- trigonal Si₂CGe (11-20) [P3m1], 6.8 Å thick: DFT-PBE ionization potential 4.49 eV
- rhombohedral In₂SiS (11-20) [R3m], 4.3 Å thick: DFT (LDA) ionization potential 5.36 eV
- NaAlAsI [Fmmm], (110) surface, 5.9 Å film: HSE06@PBE ionization potential 4.88 eV
- orthorhombic Ga₃As₂Sb (010) [Imm2], 18.5 Å thick: DFT-PBEsol ionization potential 4.54 eV
- stranskiite (CuZn₂As₂O₈), (001) surface, 6.3 Å thick: PBEsol0 ionization potential 9.45 eV
- ordered BiSbSe₁.₅Te₁.₅, 2D sheet: DFT-PBE (remark: doubtful) ionization potential 5.41 eV
- AlP, (110) thin film, thickness ≈ 10 Å, N substituted for the outermost P: DFT-PBEsol ionization potential 4.80 eV
- MgSn2O3 [P21/m], (010) surface, 8.0 Å film: DFT-PBEsol ionization potential 4.62 eV
- tetragonal Ti₂CO₂ [I-4m2], 2D sheet, thickness 1 layer: optB88-vdW ionization potential 7.12 eV
- orthorhombic BiSbS₂I₂ [Pmc2₁], 2D sheet, 2 ML: DFT-HSE06 ionization potential 6.74 eV
- hexagonal CaCuP (11-20) [P6₃/mmc], 4.0 Å thick: DFT-PBE ionization potential 3.83 eV
- Si2N2O [Cmc21], (010) surface, 8.2 Å film: DFT (LDA) ionization potential 6.78 eV
- Al3InP2Sb2 [Cm], (010) surface, 4.2 Å film: DFT-r2SCAN ionization potential 5.63 eV
- trigonal In₃Al₃P₃Sb₂As (10-10) [P31m], 18.9 Å thick: DFT-r2SCAN ionization potential 4.64 eV
- zincblende CdTe (110), 6.9 Å thick: DFT-PBE ionization potential 5.18 eV [measured: ionisation energy 5.8 eV ((110) face)]
- AgLiS [Cmcm], (100) surface, 6.8 Å film: PBE+D3(BJ) ionization potential 4.90 eV
- LiBiCl2Br2 [Cmmm], sheet, 3 layers: PBEsol+D3(BJ) ionization potential 6.73 eV
- hexagonal ScGa₃C₃ (11-20) [P-6m2], 8.6 Å thick: DFT (LDA) ionization potential 4.15 eV
- orthorhombic ordered Sn₀.₅Si₀.₂₅Ge₀.₂₅ (110) [Imm2], 8.3 Å slab, dangling bonds saturated with H: DFT-PBE ionization potential 4.91 eV
- hexagonal LiCuS (11-20) [P6₃/mmc], 7.8 Å thick: DFT-r2SCAN ionization potential 5.54 eV
- NaSbSeTe [R3m], (11-20) surface, 4.2 Å film: SCAN ionization potential 4.66 eV
- Al2Si2O7 [C2/c], (001) surface, 8.8 Å film: HSE06@PBE ionization potential 8.30 eV
- orthorhombic ordered Zr₀.₇₅Hf₀.₂₅Se₂ [Pmm2], 2D sheet, thickness 1 layer: DFT (LDA) (remark: doubtful) ionization potential 6.00 eV
- 3C-SiC (110), 4.6 Å slab, dangling bonds saturated with H: vdW-DF ionization potential 5.53 eV